| Formula | Space group | System | Theory | Remark | Result | experiment |
|---|---|---|---|---|---|---|
| ordered Ga$_{0.5}$Al$_{0.5}$P | R3m, #160 | neutral Ga-on-Al antisite, 28-atom cell, from the pure elements | LDA | doubtful: it includes the strain energy of another functional's geometry | E$_{form}$ 0.16 eV | - |
| zinc-blende aluminum nitride | - | (110)-oriented surface, 4.7 Å film | PET-OMAD-S+D3(BJ) (machine-learned potential) | - | surface energy 2.89 J/m^2 | - |
| BaSc2HfO6 | Pmc21 | - | PBEsol | - | hole eff. mass (directional harmonic avg.) 1.524 m_e | - |
| ordered Sn$_{0.5}$Ge$_{0.5}$O$_{2}$ | Cmmm, #65 | - | PET-OMAD-S (machine-learned potential) | - | mean atomic volume 10.8 Å^3/atom | - |
| Si$_{3}$GeSn$_{2}$ | Imm2, #44 | - | PBEsol | - | mean atomic volume 24.9 Å^3/atom | - |
| alpha-tin selenide | Pnma, #62 | 2D slab, 1 layer | HSE06@PBE | - | electron affinity (EA) 3.23 eV | SnSe (orthorhombic (GeS-type, Pnma)): electron affinity = 4.03 eV ((100) face, photoemission plus optical absorption) |
| AgAuSSe | R3m | (11-20) surface, 8.0 Å film | rSCAN | - | workfunction 5.97 eV | - |
| Ga$_{2}$FeHf$_{6}$ | P$\bar{6}$2m, #189 | neutral Fe-on-Hf antisite (13-fold site), 27-atom cell | PBEsol | - | density of states N(E) averaged over approximately E$_{F}$ ± 0.4 eV 0.979 states/eV per atom; spin polarisation near the Fermi level -3.43 %; total magnetic moment per cell 1.653 μB; maximum spin magnetic moment on a single atom 2.292 μB | - |
| GaAlBi2 | P3m1 | (11-20) surface, 4.5 Å film | PBEsol | - | electron affinity (EA) 3.65 eV | - |
| sulfur | Pm$\bar{3}$m, #221 | (11$\bar{2}$0)-oriented surface, 8.9 Å film | PBEsol | - | surface energy 0.39 J/m^2 | - |
| anti-CdCl2-type cesium oxide | R$\bar{3}$m, #166 | (11$\bar{2}$0)-oriented surface, 10.3 Å film | r2SCAN | - | electron affinity (EA) 1.07 eV | Cs2O (R-3m): electron affinity = 0.6 eV |
| Ru₂CoPtAl₄(1 1 0) | P4/mmm, tetragonal | 8.4 Å film | PBEsol | - | mean nearest-neighbour distance 2.502 Å; film thickness measured between the outermost atomic centers 6.511 Å; shortest interatomic distance 2.392 Å | - |
| monoclinic ZrO2 | P21/c | neutral O vacancy (3-fold site), 24-atom cell | LDA | - | computed widest band gap in the vicinity of the Fermi level 2.931 eV; computed electronic gap between occupied and empty levels 0.463 eV | undoped ZrO2 (P21/c): band gap = 5.5 eV |
| lutetium niobate | P2/c, #13 | (001)-oriented surface, 10.4 Å film | PBEsol | - | mean nearest-neighbour distance 1.935 Å; film thickness measured between the outermost atomic centers 9.799 Å; shortest interatomic distance 1.834 Å | - |
| BaSrSbVO6 | F-43m | - | PBEsol | doubtful: the cell and its end members may not have kept one structure | energy relative to the composition-weighted average of Ba$_{2}$SbVO$_{6}$ and Sr$_{2}$SbVO$_{6}$ in their Fm$\bar{3}$m forms 6.382 meV atom⁻¹ | - |
| GaIn$_{5}$P$_{6}$ | P$\bar{4}$m2, #115 | neutral In-site vacancy (site 3 of 3), 24-atom cell, from the pure elements | PBEsol | - | E$_{form}$ 4.26 eV | - |
| W$_{2}$NbSi$_{6}$ | Fmmm, #69 | (001)-oriented surface, 6.8 Å film | PBEsol | - | workfunction 4.53 eV | - |
| 3R-MoS2 | R3m | sheet, 2 layers | HSE06@PBE | - | computed energy gap 1.76 eV | - |
| Ru$_{3}$LaGeSi | P$\bar{6}$c2, #188 | As atom occupying a Ge lattice site, 25% As | r2SCAN | doubtful: the cell's symmetry or starting geometry may have kept it from a lower structure | density of states N(E) averaged over approximately E$_{F}$ ± 0.4 eV 0.769 states/eV per atom | - |
| sellaite (magnesium fluoride) | - | (110)-oriented surface, 16.4 Å film | PBE | doubtful: it includes the strain energy of another functional's geometry | surface energy 0.60 J/m^2 | - |
| SnPb$_{4}$Se$_{5}$ | R$\bar{3}$m, #166 | (010)-oriented surface, 4.3 Å film | LDA | - | surface energy 0.34 J/m^2 | - |
| MgCaS$_{2}$ | R$\bar{3}$m, #166 | - | PBE | - | unit cell dimension a 3.872 Å; lattice parameter c 18.94 Å; theoretical density 2.603 g/cm^3; mean nearest-neighbour distance 2.700 Å; shortest interatomic distance 2.662 Å | - |
| ReAgLiI$_{6}$ | R3, #146 | - | rev-vdW-DF2 | - | ΔH$_{f}$ -0.56 eV atom⁻¹ | - |
| rock-salt HfC | Fm-3m | (110) surface, 4.9 Å film | r2SCAN | - | surface energy 3.98 J/m^2 | HfC (phase not stated): mean surface energy = 1.825 J/m² (1773 K, multiphase equilibrium) |
| Ge2NPO | Cc | - | AM05 | - | effective mass of electrons 0.27 m_e | - |
| Pd$_{4}$Se | P$\bar{4}$2$_{1}$c, #114 | (001)-oriented surface, 5.6 Å film | PBEsol | - | surface energy 1.26 J/m^2 | - |
| gallium phosphide | - | (110)-oriented surface, 9.7 Å film | PBE | - | surface energy 0.76 J/m^2 | surface energy = 1.9 J/m² (zinc-blende, (110) face) |
| Pd$_{3}$Ir$_{2}$ | Immm, #71 | - | PET-OMat-S (machine-learned potential) | - | Voigt–Reuss–Hill shear modulus 87.84 GPa; VRH Young's modulus 232.6 GPa | - |
| gold | - | (111)-oriented film, about 13 Å thick | r2SCAN | - | workfunction 4.95 eV | - |
| CdCl2 | P-4m2 | sheet, 2 layers | PBE+D3 | - | valence band maximum below the vacuum level 7.85 eV | - |
| Mg$_{3}$ICl$_{5}$ | P31m, #157 | 2D slab, 1 layer | LDA | - | electron affinity (EA) 2.36 eV | - |
| Zn$_{2}$BeMgS$_{4}$ | R3m, #160 | neutral Zn-site vacancy (site 1 of 2), 32-atom cell | PBEsol | - | average outward movement of the atoms coordinating the defect site -0.086 Å; largest displacement of a host atom 0.176 Å | - |